## CaZr$_{2}$Rh$_{3}$ in P4/mmm, tetragonal
r2SCAN results
V/N: 18.8 Å³ per atom

## Ti$_{11}$O$_{18}$(02-1) slab in P1, triclinic
r2SCAN results
surface formation energy: 1.22 J/m2

## Nd$_{3}$B$_{2}$N$_{4}$(121) slab in Immm, orthorhombic
r2SCAN results
WF: 2.01 eV

## LaTi2Ir2 in I4/mmm
r2SCAN results
mass per unit volume: 10.26 g cm⁻³
energy relative to competing phases: -53 meV per atom
energy of cohesion: 6.39 eV atom⁻¹
Fermi-level density of states: 0.96 per eV per atom

## CuBe$_{15}$O$_{16}$ in Cm, monoclinic
r2SCAN results
bulk modulus B$_{0}$: 218 GPa

## Hf3GeO8 in I-42m, gap: G0W0
the Bethe-Salpeter equation (on r2SCAN's bands, from G0W0's gap) results
calculated E$_{opt}$ (lowest bright exciton, QP gap from G0W0): 6.53 eV

## Sc2PTe in R-3m
r2SCAN results
mass per unit volume: 4.71 g cm⁻³
energy relative to competing phases: 36 meV per atom
energy of cohesion: 5.01 eV atom⁻¹
Fermi-level density of states: 0.45 per eV per atom

## BaGeTeO6 in P-6c2
r2SCAN results
V/N: 14.7 Å³ per atom

## tetragonal MgMn$_{2}$O$_{4}$
r2SCAN+U results
G: 61 GPa
Young's modulus: 161 GPa

## AgBi$_{5}$S$_{8}$ in F-43m, cubic
r2SCAN+rVV10 results
mass per unit volume: 6.06 g cm⁻³
energy relative to competing phases: 65 meV per atom
energy of cohesion: 3.25 eV atom⁻¹

## Y$_{3}$Pd$_{4}$Ga$_{7}$ in C2/m, monoclinic, no spin
r2SCAN+rVV10 results
mass per unit volume: 7.81 g cm⁻³
energy of cohesion: 4.52 eV atom⁻¹
Fermi-level density of states: 0.464 per eV per atom

## Sr3LaNb3O12 in R3
HSE06 results
magnetic moment per atom: 0.00 μ_B/atom

## spinel TiS$_{2}$
r2SCANh results
formation energy per atom: -1.52 eV atom⁻¹
experiment: TiS2 (P-3m1): formation enthalpy -426.9 kJ/mol (powder, combustion calorimetry)

## ScZrMnCo$_{3}$(11-20) slab in R3m, rhombohedral
r2SCAN results
surface formation energy: 2.24 J/m2

## Dy2Zr2O7 in Fd-3m
r2SCAN results
mass per unit volume: 7.15 g cm⁻³
energy relative to competing phases: 54 meV per atom
experiment: Dy2Zr2O7 (fluorite, Fm-3m): density 7.273 g/cm³ (theoretical full density)

## Er$_{2}$Hf$_{2}$O$_{7}$ in Fd-3m, cubic
r2SCAN results
V/N: 12.7 Å³ per atom

## CuHgInTe$_{3}$ in I-42d, tetragonal
the study of doping limits (r2SCAN+rVV10, against HSE06's band edges) results
E$_{F}$ − E$_{V}$ at the p-type doping limit: -0.01 eV
CBM energy minus n-type Fermi-level pinning energy: 0.21 eV
lower of the two doping limits, each measured into the gap from its band edge: -0.01 eV

## CsAg$_{3}$Cu$_{4}$Al$_{8}$Te$_{16}$(001) slab in I-4, tetragonal
r2SCAN results
remark: may be polar
surface formation energy: 0.26 J/m2

## Y$_{2}$AuGe(001) slab in Amm2, orthorhombic
the study of adsorption in HSE06+D4 (starting from r2SCAN's structures) results
O* adsorption energy ΔE$_{ads}$ (hybrid DFT, HSE06+D4): -1.43 eV

## TbTe$_{3}$(010) slab in Cmcm, orthorhombic
rev-vdW-DF2 results
WF: 5.02 eV

## KBa$_{7}$Sr$_{8}$O$_{16}$ in C2/m, monoclinic
r2SCAN0 results
mass per unit volume: 5.41 g cm⁻³
energy relative to competing phases: 70 meV per atom

## ordered Ta$_{0.5}$Nb$_{0.5}$O$_{2}$(121) slab in I4$_{1}$/a, tetragonal
r2SCAN results
surface formation energy: 1.44 J/m2

## CsAgTe in Pmma, orthorhombic
r2SCAN+rVV10 results
bulk modulus B$_{0}$: 16 GPa

## Li6Nb2O7 in P-1
r2SCAN results
magnetic moment per atom: 0.00 μ_B/atom